We ran DFT-PBEsol on S3 W1 [No. 74] ((010) plane strained biaxially by +1%) and found that its atomic volume is 19 Å3/atom. When S5 Se3 Sn4 [No. 160] is calculated with DFT-r2SCAN, the atomic volume is 25 Å3/atom. We ran DFT-PBEsol on Al1 Bi2 Li1 Pb1 [No. 47] and found that its atomic volume is 31 Å3/atom. When WSiC2 [I-42d] (-2% biaxial strain in the (001) plane) is calculated with MACE-MPA-0 (machine-learned potential), the atomic volume is 12 Å3/atom. We ran DFT (LDA) on h-BN (uniaxial strain ε = +1% along [0001]) and found that its atomic volume is 9 Å3/atom. As measured, unstrained BN (P63/mmc) has a volume of 9.04 Å³/atom (diffraction). When Ge1 N8 Si2 Sn3 [No. 6] ((100) plane strained biaxially by -1%) is calculated with DFT-PBE, the atomic volume is 14 Å3/atom. We ran GFN1-xTB (tight binding) on dhcp Pd and found that its atomic volume is 16 Å3/atom. In the lab, Pd (Fm-3m) shows a volume of 14.71 Å³/atom (diffraction). We ran SevenNet-l3i5 (machine-learned potential) on Ag2 Pd1 Sn1 [No. 6] ((001) plane strained biaxially by +1%) and found that its atomic volume is 18 Å3/atom. We ran PET-OMat-S (machine-learned potential) on Pt1 Si2 Ti1 [No. 31] and found that its atomic volume is 16 Å3/atom. When Ge4 Ti1 V1 [No. 22] is calculated with PET-OMAD-S (machine-learned potential), the atomic volume is 15 Å3/atom. We ran DFT (LDA) on Bi1 In1 Se2 Te1 [No. 160] and found that its atomic volume is 28 Å3/atom. When O2 Sn1 Zn1 [No. 99] is calculated with PBE+D3(BJ), the atomic volume is 17 Å3/atom. We ran DFT-PBEsol on Ge7 Sn1 [No. 8] and found that its atomic volume is 24 Å3/atom. We ran DFT-PBE on TaNbCN [Pm] and found that its atomic volume is 14 Å3/atom. We ran DFT-PBEsol on TiS [P63/mmc] (+1.5% uniaxial strain along [11-20]) and found that its atomic volume is 14 Å3/atom. In experiments on unstrained TiS (P63/mmc), the volume is 15.18 Å³/atom (diffraction). We ran DFT (LDA) on Cu1 O2 Zn1 [No. 115] and found that its atomic volume is 11 Å3/atom.